First-principles data

With our DFT code (PBEsol), we obtain for Al2O3: the α-Al2O3(0001) surface with 2 Al and 2 F added, and 1 O removed, structure 6df320 an energy difference ΔE with respect to the starting configuration of -0.36 eV.
With r2SCAN+rVV10, we obtain for the (01-12) surface plane of rhombohedral calcium cyanamide [#166] an IP of 4.86 eV.
Calculations on the (100) surface of NpAs [Fm-3m] with RPBE yield an adsorption energy of intact H2 (RPBE) of -0.32 eV.
Calculations on a 10-µm-thick 3C-GaN drift layer with a doping concentration of 2 × 10¹⁶ cm⁻³ with Quantum ESPRESSO (PBE) yield a VBD of 288 V, a log10 of the tunneling current density at breakdown of -2.77 A/cm², an electron drift velocity at breakdown of 1.18 10⁷ cm/s and a threshold energy for hole-initiated impact ionization of 2.80 eV.
With HSE06+D3, we obtain for PbW2O7 [Cmc21] a V/N of 12.5 Å³/atom.
Calculations on the (0001) surface plane of trigonal CsYZn2Se4 [#164] (alt. termination) with r2SCAN+rVV10 (remark: may be polar) yield a specific surface energy of 1.20 J/m².
Calculations on tetragonal ThAl2Si2 [#139] with DFT (r2SCAN) yield a ΔHf of -0.34 eV per atom.
Calculations on cubic AcAlO3 [#221] (ion: Cu, by: interstitial) with the learned potential PET-MAD (on structures that it relaxed and DFT didn't) yield a ML-potential diffusion barrier for interstitial Cu of 0.51 eV and an Em (Cu_i, 3D, MLIP) of 0.51 eV.
Calculations on cubic SrMgNi4 [#216] with DFT (r2SCAN) yield a max. atomic moment of 0.42 Bohr magnetons, a μ_0M_s of 0.19 T, an abs((N_↑ − N_↓)/(N_↑ + N_↓)) at EF of 61 % and an energy advantage of parallel spin alignment over the best alternative arrangement of 15 meV per magnetic atom.
With rev-vdW-DF2, we obtain for rhombohedral K2CuScCl6 [#146] a ΔHf of -1.90 eV per atom.
In experiments on TiCu (P4/nmm), the formation enthalpy is -22.2 kJ/mol (powder, calorimetry). With DFT-PBE, we obtain for γ-TiCu a ΔHf of -0.15 eV per atom.
With VASP (RPBE), we obtain for Pd(111)-supported Pd3Ag with an intermediate gold layer (strain −2%, temperature 0 °C) a d-band centre position Ed of -1.41 eV, a minimum site-exchange energy with the second layer of -0.37 eV, an adsorption energy of CO of -1.63 eV and a θ(CO) of 0.50 ML.
With VASP (PBEsol with hybrid band edges), we obtain for CuAlS2 containing 10^16 Zn atoms/cm³, grown at 950 °C, anion richness 1 (0 = anion-poor, 1 = anion-rich) and copper share 1 a log10 of the free hole concentration p in cm⁻³ of 16.03, a log10 of the solubility limit in cm⁻³ of 21.06 and a chemical potential excess over saturation of -1.36 eV.
With DFT (r2SCAN), we obtain for the (0001) surface plane of trigonal Cs2Pd2Pt [#156] a specific surface energy of 0.06 J/m².
With DFT (r2SCAN), we obtain for trigonal Ba2CaH6 [#164] a ΔHf of -0.60 eV per atom.
Calculations on Ba2ScRh3 [R-3m] with DFT (r2SCAN) yield a ΔHf of -0.32 eV per atom.
Calculations on trigonal Te5O12F6 [#147] with r2SCAN+rVV10 yield a ρ_calc of 5.69 g cm⁻³, a decomposition energy ΔEd (compound minus competing phases) of 3 meV atom⁻¹ and a cohesive energy of the solid of 3.64 eV per atom.
Calculations on GaSb doped to 10^16.1 cm⁻³ with zinc, grown at 500 °C in 10^−1 bar of hydrogen with the anion chemical potential a fraction 0.2 of the way from the anion-poor to the anion-rich limit, and subsequently annealed at 400 °C with VASP (PBEsol) (remark: in holes, at the solubility limit) yield a log10 of the maximum achievable doping in cm⁻³ of 20.46.
Calculations on tantalum-doped WS2 with a dopant concentration of 10^17 cm⁻³, grown at 900 °C and anion share 0 with our DFT code (r2SCAN) yield a log10 of the free hole concentration p in cm⁻³ of 16.80 and a chemical potential excess over saturation of -1.49 eV.
With DFT (r2SCAN), we obtain for hexagonal LuNiIn [#189] a V/N of 19.0 Å³/atom.
With a learned potential, on slabs that it relaxed and DFT didn't, we obtain for trigonal Ag2PtF6 [#147] a mean surface energy γ of the equilibrium morphology (slabs relaxed by ML force field, not by DFT) of 0.29 J/m², a percentage area of the dominant form in the equilibrium habit, from slabs optimised with a machine-learned interatomic potential and not DFT of 36 %, an equilibrium crystal shape (ECS) flatness (slabs relaxed by ML potential, not DFT) of 1.59, an elongation of the Wulff construction from slabs optimized with a machine learning interatomic potential but not with DFT of 1 and a Wulff shape sphericity (MLIP-relaxed slabs, no DFT relaxation) of 0.90.
With r2SCAN+rVV10, we obtain for Ruddlesden–Popper LiLaTiO4 a magnetic moment per atom of 0.00 μ_B/atom.
With DFT (r2SCAN), we obtain for tetragonal Ir5In2GeB2 [#127] a V/N of 13.7 Å³/atom.
Calculations on fourfold-coordinated vacancy adjacent to Nb and Y in HfO2 at Δμ(O) = −4 eV with VASP (PBEsol, Makov-Payne) yield a thermal trap depth of the first electron of 1.98 eV, a lattice relaxation energy for the first electron of 0.987 eV and a U parameter of the defect centre of 0.410 eV.
Calculations on monoclinic Rb4In2O3 [#12] with hybrid DFT (HSE06) yield a calculated bandgap of 1.40 eV.
Measurements on TiCo (Pm-3m) find a formation enthalpy of -82.6 kJ/mol (298 K, direct synthesis calorimetry). With DFT (r2SCAN), we obtain for B2 TiCo a ΔHf of -0.41 eV per atom.
With DFT (r2SCAN), we obtain for tetragonal LaNbSi [#129] a max. atomic moment of 0.21 Bohr magnetons and an abs((N_↑ − N_↓)/(N_↑ + N_↓)) at EF of 42 %.
With DFT (r2SCAN), we obtain for antiperovskite Ca3SbN a ΔHf of -1.30 eV per atom.
Calculations on the H–Si–CH2–Si–OCH3 surface dimer under +1.5% strain with Quantum ESPRESSO (PBE, equivalent core) yield an O 1s core-level shift of 0.02 eV and a shift in 2p binding energy of the Si atom on the left of 0.47 eV.
When CsPbCl3 (Pm-3m) is measured, the volume is 35.22 Å³/atom (diffraction). With r2SCAN+rVV10, we obtain for orthorhombic cesium lead trichloride [#62] a V/N of 34.6 Å³/atom.
With VASP (PBEsol with hybrid band edges), we obtain for SnS, doped with 10^18.8 cm⁻³ Na, grown at 275 °C with anion share 1 a log10 of the free hole concentration p in cm⁻³ of 18.80, a log10 of the solubility limit in cm⁻³ of 19.61 and a chemical potential excess over saturation of -0.192 eV.
Experimentally, Li2SO4 (β, P21/c) has a formation enthalpy of -343.33 kcal/mol. Calculations on tetragonal lithium sulphate [#121] with DFT (r2SCAN) yield a ΔHf of -2.04 eV per atom.